Mg4Zn3O7 in R-3m, +1.5% uniaxial strain along [1-100] by PBEsol → orientationally averaged effective hole mass (harmonic average) 1.224 m0, strain energy per atom 1.567 meV per atom, uniaxial stress σ (positive in tension) 3.705 GPa
MnCoPd3Ni3 in P-4m2, -1% biaxial strain in the (001) plane by PBE → out-of-plane strain ε⊥ for the (001) orientation 1.155 %
Al2Cu in P-3m1 by PW91 → DOS within ~0.2 eV of EF 0.265 states/eV per atom, mean magnitude of the group velocity on the Fermi surface 9.707 10⁵ m/s
Al2BN3 in P6_3mc by PET-MAD-S 1.6 (machine-learned potential) → V/N 9.0 Å3/atom
Fe3Pt3PdNi5 in Pm by PET-OMat-S (machine-learned potential) → VRH shear modulus G 82.18 GPa, VRH Young's modulus 208.4 GPa, polycrystalline Poisson's ratio ν (Hill average) 0.268, longitudinal acoustic velocity (polycrystalline average) 4.567 km/s, transverse wave speed cT in a polycrystalline solid 2.571 km/s, Debye temperature (elastic) 363.8 K
LaAlSc2O6 in P-3m1 by PBEsol → orientationally averaged effective hole mass (harmonic average) 1.245 m0
ordered W0.5Mo0.5SeTe in P3m1 by r2SCAN → calculated band gap Eg 0.72 eV
AlGaO3 in R32 by LDA → frequency of the lowest Γ-point optical mode (negative values denote imaginary frequencies) 189.8 1/cm
cubic LaFeO3 by PW91 → DOS within ~0.2 eV of EF 0.486 states/eV per atom, spin polarization P close to the Fermi level -55.45 %, max. atomic spin moment ms 2.661 μB; vs experiment: LaFeO3 (orthorhombic perovskite, Pnma): ordered moment = 4.6 μB (for Fe)
WTe2, sheet, +0.5% biaxial strain in its plane by PET-OMAD-S (machine-learned potential) (remark: without LO-TO splitting) → highest phonon wavenumber at q = 0 (without LO–TO splitting) 243 1/cm
NbMo3Te8 in Pm by PBE+D3(BJ) → DOS within ~0.4 eV of EF 0.348 states/eV per atom
ordered Si0.5Ge0.5 in P-6m2, -0.8% biaxial strain in the (0001) plane by r2SCAN → frequency of the lowest Γ-point optical mode (negative values denote imaginary frequencies) 77.03 1/cm
InGaAlP3 in P3m1 by r2SCAN → density 3.816 g cm⁻³, nearest-neighbor distance averaged over all atoms 2.390 Å, cell parameter a 3.961 Å, c-axis lattice parameter 9.749 Å, P-site bond length averaged over the 4 nearest neighbours 2.431 Å
Ag2ZnIn2S5 in P3m1 by PBE+D3(BJ) (remark: doubtful) → c-axis lattice parameter 35.75 Å
InWN2 in P6_3/mmc by r2SCAN (remark: doubtful) → DOS within ~0.4 eV of EF 0.395 states/eV per atom
KN3 in P4/mmm, on the lattice of RbN3 by r2SCAN (remark: doubtful) → orientationally averaged effective hole mass (harmonic average) 2.292 m0
NiCr2O4 in Imma by PET-OMat-S (machine-learned potential) (remark: doubtful; without LO-TO splitting) → highest phonon wavenumber at q = 0 (without LO–TO splitting) 640 1/cm
ordered W0.25Mo0.75Se0.75Te1.25 in Pm by r2SCAN+D3(BJ) → minimum first-shell distance around Mo 2.605 Å, d_max from Mo to its first coordination shell 2.903 Å
TiSnSi2O8 in P3 by MACE-MPA-0 (machine-learned potential) → V/N 19.5 Å3/atom
NaBiSe2 in P4/mmm by PET-OMat-S (machine-learned potential) → frequency of the lowest Γ-point optical mode (negative values denote imaginary frequencies) -141.8 1/cm
Pb2CoHgO4 in P4/mmm by PBEsol → magnetic moment per atom 0.22 μ_B/atom
ordered Sn0.5Ge0.5 in P6_3mc, +0.8% uniaxial strain along [11-20] by PBE → frequency of the lowest Γ-point optical mode (negative values denote imaginary frequencies) 37.63 1/cm
LiCu2 in I4/mmm by PBEsol → DOS within ~0.2 eV of EF 0.309 states/eV per atom
ordered Zr0.25Ti0.75S2, 2D sheet by PBE → electron affinity χ 5.71 eV
ordered TiPdGe0.5Si0.5 in Pmn2_1 by revTPSS (remark: doubtful: it includes the strain energy of another functional's geometry) → E_form -0.86 eV/atom
BiSb5Se3Te6, 2D sheet, +1.5% uniaxial strain along a shortest lattice vector, other dimensions held by PBEsol → calculated minimum direct band gap 0.833 eV
Mo3CoBC2 in Cmcm by PBE → magnetic moment per atom 0.00 μ_B/atom
ZrSiC2 in P3m1 by PET-MAD-S 1.6 (machine-learned potential) (remark: doubtful: the cell is unstable against strain in DFT) → bulk modulus 165 GPa
SnSb in P4/mmm, +0.75% uniaxial strain along [110] by PBE → mean ε_trans -0.327 %
ordered SnS1.25Se0.75 in Cm, -2.4% biaxial strain in the (001) plane by PBEsol → cell parameter a 12.53 Å, b-axis length 7.243 Å, c-axis lattice parameter 7.468 Å, density 5.151 g cm⁻³, nearest-neighbor distance averaged over all atoms 2.590 Å, minimum first-shell distance around Sn 2.548 Å
VTiO4 in Cmmm, on the lattice of GeTiO4 by LDA → magnetic moment per atom 0.17 μ_B/atom
YTaO4 in P-4m2, at 2.5 GPa by GW (G0W0@PBE) → calculated band gap Eg 3.66 eV; vs experiment: YTaO4 (phase not stated): optical gap = 5.1 eV (undoped, absorption and luminescence spectra)